DFT results

Calculations on intermetallic CeLaRu4 (space group F-43m, cubic) with PBEsol yield a lattice parameter along the a axis of 7.524 Å, a ρ_calc of 10.65 g/cm^3, an average nearest-neighbor distance of 2.810 Å, a minimum distance from Ru to its nearest neighbors of 2.655 Å and a longest Ru bond length in the first coordination shell of 2.665 Å. Experiment gives As (Cmce) a = 3.63, b = 10.96, c = 4.45 Å (diffraction, on the paper's own axes). Experiment gives unstrained As (arsenolamprite, Cmce) a density of 5.577 g/cm³ (calculated from X-ray cell). With PBE+D3(BJ), we obtain for orthorhombic As (uniaxial strain ε = -1.5% along [001]) a lattice parameter along the a axis of 3.771 Å, a b-axis lattice constant of 10.82 Å, a c-axis lattice parameter of 4.215 Å, a ρ_calc of 5.787 g/cm^3, an average nearest-neighbor distance of 2.487 Å and a minimum distance from As to its nearest neighbors of 2.487 Å. Calculations on InB6Sb7 (space group R3m, rhombohedral) with PET-OMat-S (machine-learned potential) yield a bulk elastic modulus of 65 GPa. Experiment gives unstrained TiSi (Pnma) a density of 4.21 g/cm³ (X-ray). Calculations on TiSi (space group Cmmm) (+0.75% biaxial strain in the (001) plane) with PBEsol yield a lattice parameter along the a axis of 3.658 Å, a b-axis lattice constant of 4.137 Å, a c-axis lattice parameter of 3.763 Å, a ρ_calc of 4.429 g/cm^3, an average nearest-neighbor distance of 2.624 Å and a minimum distance from Ti to its nearest neighbors of 2.624 Å. With PBEsol, we obtain for intermetallic Be5Sc (space group P6/mmm, hexagonal) a density of states within about 0.2 eV of the Fermi energy of 0.284 states/eV per atom. Calculations on Pb7GeO8 (space group Cm, monoclinic) with rev-vdW-DF2 (remark: doubtful) yield a harmonic average of the effective mass of holes over crystal directions of 4.288 mₑ. Calculations on Co4N (space group Pm-3m) with LDA yield a total magnetic moment per atom of 1.2 μ_B/atom. Calculations on W2Mo2STe7 (space group Cm, monoclinic) with rev-vdW-DF2 yield an electron effective mass of 0.58 mₑ. With PBE, we obtain for intermetallic Fe6Au13Al7 (space group R-3, rhombohedral) a max. atomic spin moment ms of 2.700 μ_B. With r2SCAN, we obtain for intermetallic Y3CuAg2Mg3 (space group Amm2, orthorhombic) a density of states within about 0.2 eV of the Fermi energy of 0.887 states/eV per atom. Measurements on unstrained ZnSe (F-43m) find a static permittivity of 9.1 (unclamped). With PBEsol, we obtain for the zinc selenide ZnSe (biaxially strained by -2.25% in the (110) plane, cell otherwise fixed) a total (electronic + ionic) dielectric constant of 10. With PBEsol, we obtain for a sheet of RuFeBr6 (+0.8% biaxial strain in its plane) (remark: doubtful) a total magnetic moment per atom of 0.5 μ_B/atom. Calculations on Pb2SSe (space group P-1, triclinic) (C2/m atomic arrangement) with PET-OMat-S (machine-learned potential) yield a cell volume per atom of 29 Å³ per atom. Calculations on intermetallic CaPtCdSn (space group Amm2, orthorhombic) with PBE (remark: doubtful: the k-mesh, or the interpolation on it, may be too coarse) yield a density of states within about 0.2 eV of the Fermi energy of 0.326 states/eV per atom. Experiment gives CuScO2 (3-layer polytype, R-3m) an optical gap of 3.88 eV (powder, UV-vis absorption spectra). Calculations on hexagonal delafossite CuScO2 with GW (G0W0 from PBE) yield a theoretical Eg^dir of 3.493 eV. Experiment gives PtZn (P4/mmm) at ambient pressure a = 2.864, c = 3.51 Å (diffraction). With PBE, we obtain for L10 PtZn (space group P4/mmm, tetragonal) (under an applied pressure of 12 GPa) a lattice parameter along the a axis of 2.827 Å, a c-axis lattice parameter of 3.448 Å, a ρ_calc of 15.69 g/cm^3, an average nearest-neighbor distance of 2.640 Å, a minimum distance from Zn to its nearest neighbors of 2.640 Å and a longest Zn bond length in the first coordination shell of 2.827 Å. Calculations on the lead bismuth tantalum oxide Pb2BiTaO6 (space group Amm2, orthorhombic) with HSE06 yield a theoretical E_gap of 2.5 eV. Calculations on the scandium copper indium oxide ScCu2InO4 (space group P-3m1, trigonal) with SevenNet-l3i5 (machine-learned potential) yield a shear modulus (VRH average) of 37.79 GPa, a Hill Young's modulus EH of 103.1 GPa, an elastic stiffness c11 of 162.9 GPa, an elastic stiffness c12 of 71.81 GPa, an elastic stiffness c13 of 99.63 GPa and an elastic stiffness c33 of 353.6 GPa. Calculations on the tantalum manganese boride Ta2MnB2 (space group P4/mbm, tetragonal) with PBE yield a max. atomic spin moment ms of 0.620 μ_B. Calculations on BaSrHfZrO6 (space group Pmmm, orthorhombic) with r2SCAN (remark: doubtful) yield a harmonic average of the effective mass of holes over crystal directions of 1.237 mₑ. Calculations on SiTe2 (space group P-3m1) with PBE+D3(BJ) (remark: without LO-TO splitting) yield a highest optical phonon frequency at Γ of 300 cm-1. With PBEsol+D3(BJ), we obtain for K4PbCTe (space group R3m) (remark: doubtful: it includes the strain energy of another functional's geometry) a formation enthalpy of 0.2 eV atom⁻¹. With RPBE, we obtain for L21 MnRu2Si (-1.5% (001) biaxial strain) a density of states within about 0.2 eV of the Fermi energy of 0.554 states/eV per atom, an average vF of 3.023 10⁵ m/s, a spin polarization near the Fermi level of 95.52 % and a max. atomic spin moment ms of 2.791 μ_B. With PET-OMat-S (machine-learned potential), we obtain for PbSnSeTe (space group P4/mmm, tetragonal) (under an applied pressure of 1 GPa) a cell volume per atom of 31 Å³ per atom. With PBE+D3(BJ), we obtain for Ti3Se2Te4 (space group P3m1, trigonal) (uniaxial strain ε = +4.5% along [11-20]) a cell volume per atom of 24 Å³ per atom. Calculations on the titanium tungsten oxide TiWO5 (space group Pmm2, orthorhombic) with LDA (remark: doubtful: it includes the strain energy of another functional's geometry) yield a formation enthalpy of -2.7 eV atom⁻¹. With PBE, we obtain for Sn2GeSiO8 (space group Cmm2, orthorhombic) a minimum optical phonon frequency ω_min at the Γ point (imaginary modes negative) of 137.6 cm-1. With SevenNet-l3i5+D3(BJ) (machine-learned potential), we obtain for the strontium hafnium titanium oxide Sr2HfTiO6 (space group Pmm2, orthorhombic) a cell volume per atom of 13 Å³ per atom. With r2SCAN+rVV10, we obtain for GaBNAs (space group P-6m2, hexagonal) (under an applied pressure of 0.5 GPa) a cell volume per atom of 17 Å³ per atom. As measured, unstrained AlSb (F-43m) has a band gap of 1.6 eV (300 K). With HSE06@PBE, we obtain for AlSb (space group F-43m) (-1.5% biaxial strain in the (110) plane) a theoretical E_gap of 1.6 eV. With PBEsol, we obtain for Hg8SSe3Te4 (space group C2/m) a formation enthalpy of -0.1 eV atom⁻¹. With MACE-MPA-0 (machine-learned potential), we obtain for intermetallic IrAl2 (space group P4/mmm, tetragonal) (+3% (001) biaxial strain) a strain-induced change in total energy of 30.80 meV/atom and an average in-plane stress (tensile positive) of 9.092 GPa.